According to PBEsol0, Cs₂MoOF₅ (I4mm) ((001) in-plane biaxial strain of -2.4%) has an average volume per atom of 20.3 Å³/atom.

At the PBEsol+DMFT level, VIr₃Al₂ (P4/mmm) shows a long-time d-shell moment in the paramagnet (maximum over sites) of 0.338 μB, a largest instantaneous d-shell magnetic moment of 1.877 μB and a quasiparticle mass renormalization of 1.253.

According to DFT-r2SCAN, CdBiO₂I (I4mm) has a strong-absorption edge at α = 10 × 10⁴ cm⁻¹ of 3.262 eV, a reflectance R at λ = 589 nm of 21.32 %, a n at 589 nm of 2.715, an imaginary part of the refractive index at 589 nm of 0.001, a n at 193 nm of 1.855 and an imaginary part of the refractive index at 193 nm of 1.885.

At the DFT-HSE06 level, Ta₄ZrRh (P4/mmm) shows a formation energy per atom of -0.14 eV atom⁻¹.

At the r2SCAN+rVV10 level, VNi₂Si₂ (I4/mmm) shows a theoretical band gap of 0.00 eV.

According to PET-OMat-S+D3(BJ) (machine-learned potential), CsZnP (P-6m2) has a formation energy per atom of -0.39 eV atom⁻¹.

At the PET-OMat-S (machine-learned potential) level, CsGeBr3 (Pnma) shows a formation energy per atom of -1.23 eV atom⁻¹.

According to SCAN, Ti₃Nb₃Si₄ (Amm2) (remark: doubtful: it includes the strain energy of another functional's geometry) has a formation energy per atom of -0.77 eV atom⁻¹.

According to TPSS, Hf3IrAl3Si2 (P-62m) has a formation energy per atom of -0.73 eV atom⁻¹.

According to r2SCAN+D3(BJ), In₂Si₂O₇ (P2₁/c) (remark: doubtful: it includes the strain energy of another functional's geometry) has a formation energy per atom of -2.55 eV atom⁻¹.

According to DFT-HSE06, NaLiLaYTe4 (P2/m) (remark: doubtful: it includes the strain energy of another functional's geometry) has a mixing energy relative to Li₂LaYTe₄ and Na₂LaYTe₄ in the P2/m structure of -1.148 meV atom⁻¹.

At the PBEsol+DMFT level, VMoN (Imma) shows a long-time d-shell moment in the paramagnet (maximum over sites) of 0.212 μB, a largest instantaneous d-shell magnetic moment of 1.798 μB and a quasiparticle mass renormalization of 1.262.

According to DFT-PBEsol, MoCrN (P4/nmm) has an elastic modulus C33 of 566.4 GPa, an elastic modulus C44 of 101.9 GPa, a VRH Poisson's ratio of 0.299, a polycrystalline P-wave velocity of 7.802 km s⁻¹, a polycrystalline transverse sound velocity of 4.179 km s⁻¹ and an elastic Debye temperature θD of 636.9 K.

In the lab, BaSi2 (P-3m1) shows a volume of 25.20 Å³/atom (diffraction). At the DFT-PBEsol level, BaSi₂ (P4₃32) shows an average volume per atom of 24.6 Å³/atom.

According to DFT-r2SCAN, Zn₄SeSPo₂ (I-4) (+3% strain applied along the [110] axis) has a softest optical mode frequency at q = 0 (negative if unstable) of 53.12 cm-1.

At the DD-r2SCANH level, BCl₃ (P6₃/m) (under 2 GPa) shows a theoretical Eg^dir of 8.416 eV.